DFT results

crystal  space group  case  lab value  functional  remark  result
(100) Fr2WOCl5 surface  I4mm  7.1 Å film  -  HISS  -  DOS near E_F (about ±0.2 eV) 0.552 states/eV per atom
AlNi6Cu  P4/mmm  -  -  HISS  -  magnetization M 0.4 μ_B/atom
(110) V3Mo surface  Cmcm  14.6 Å film  -  OFR2  -  work function Φ 4.1 eV
BaSrW2O8  I-4  -  -  GGA-PBEsol  -  ⟨ε_∞⟩ 3.610; orientationally averaged refractive index in the long-wavelength limit 1.900; optical anisotropy Δn (n_e − n_o) 0.008
K3YCl6  R-3  neutral neon in an interstitial position, 30-atom cell, from the pure elements  -  r2SCAN meta-GGA  doubtful: the cell, or its vacuum, may be too small for this result  energy of formation 0.2 eV
Pd4Ni2Pt3  Fmm2  -  -  r2SCAN meta-GGA  doubtful  ΔE_mix vs. I4/mmm Pd4Ni5 and I4/mmm Pd4Pt5 -37.59 meV atom⁻¹
GaAl3N4  P-4m2  neutral Al vacancy (site 2 of 2), 32-atom cell  Al0.75Ga0.25N (alloy, wurtzite, P63mc): band gap 5.25 eV (film, 300 K, deep-UV photoluminescence)  r2SCAN+rVV10  -  calculated max. energy gap near E_F 1.338 eV; calculated E_LUMO − E_HOMO 0.741 eV
(100) TiPd2Sn surface  I4/mmm  4.3 Å film  -  TM  -  work function Φ 4.4 eV
BaInBi4  F-43m  -  -  vdW-DF-cx  -  DOS near E_F (about ±0.4 eV) 0.484 states/eV per atom
Hf6VZn5  Cmmm  -  -  GGA-PBEsol  -  B_0 125 GPa
MgHfPd2  Cmmm  -  -  optB86b-vdW  -  DOS near E_F (about ±0.4 eV) 0.600 states/eV per atom
δ-strontium metasilicate  -  barium incorporated on the strontium sublattice (site 3 of 3), 1 in 6  -  GGA-PBEsol  -  substitutional energy 0.0 eV